Computed values

GaAlN2 in P4/mmm; GW (G0W0 from PBE); calculated bandgap energy: 1.94 eV
Co2SnO5 in C2/c; r²SCAN; net spin moment: 0.00 μB per atom
ordered Zr₀.₅Ti₀.₅N in R3̄m, no. 166; TPSS; D(E) averaged from about 0.2 eV below to about 0.2 eV above EF: 0.404 states/eV per atom
HfTaO4 in P21/c; HSE06; calculated bandgap energy: 0.00 eV
ordered Sn₀.₅Ge₀.₅ in Pmma, no. 51, sheared by +2.25% between the [100] and [010] axes; PBE+D3 (remark: without LO-TO splitting); highest Γ-point phonon frequency: 221 cm⁻¹
PbNbO₃ in Pm3̄m, no. 221; PBE; calculated density: 8.490 g/cc; mean nearest-neighbor separation: 2.211 angstrom; lattice parameter along the a axis: 4.083 angstrom; mean bond length between the Nb site and its 6 nearest neighbours: 2.042 angstrom
RuPd₂Ni₃Si₃ in Amm2, no. 38, (001) in-plane biaxial strain of +3%, no out-of-plane cell relaxation; r²SCAN; D(E) averaged from about 0.2 eV below to about 0.2 eV above EF: 0.499 states/eV per atom
TaMoSSe₃ in P3m1, no. 156, -1% (0001) biaxial strain; LDA; calculated bandgap energy: 0.00 eV
hexagonal Ge2Sb2Te5 in P-3m1; HSE06@PBE; calculated minimum vertical band gap: 0.472 eV [observed: optical gap = 0.5 eV (hexagonal)]
L21 FeCo₂Si; PBE; cell volume per atom: 11.1 Å³/atom
fluorite-type nickel disilicide; PBE; compression modulus: 143 GPa
ordered In₀.₂₅Al₀.₇₅Sb in Amm2, no. 38, -1% uniaxial strain parallel to [001]; PET-OMAD-S (machine-learned potential); strain energy Es: 0.452 meV per atom; uniaxial stress (tension positive): -0.480 GPa
CoPtNi6Si4 in Pm, -0.8% uniaxial strain along [010]; MACE-MPA-0 (machine-learned potential); cell volume per atom: 11.4 Å³/atom
stannite Cu2CdSnSe4 in I-42m, +3% uniaxial strain along [110], other dimensions held; PBEsol; calculated bandgap energy: 0.00 eV [observed: unstrained Cu2CdSnSe4 (I-42m): band gap = 0.96 eV]
YLuO3 in P3m1; WC; hole effective mass (harmonic mean over directions): 0.888 m0
VMoZn₆ in P4/mmm, no. 123, +0.8% (100) biaxial strain; PBEsol; lattice parameter c: 7.632 angstrom; calculated density: 8.246 g/cc; mean nearest-neighbor separation: 2.653 angstrom; distance from vanadium to the closest atom in its first coordination shell: 2.648 angstrom; longest V bond length in the first coordination shell: 2.670 angstrom; out-of-plane strain normal to (100): -0.734 %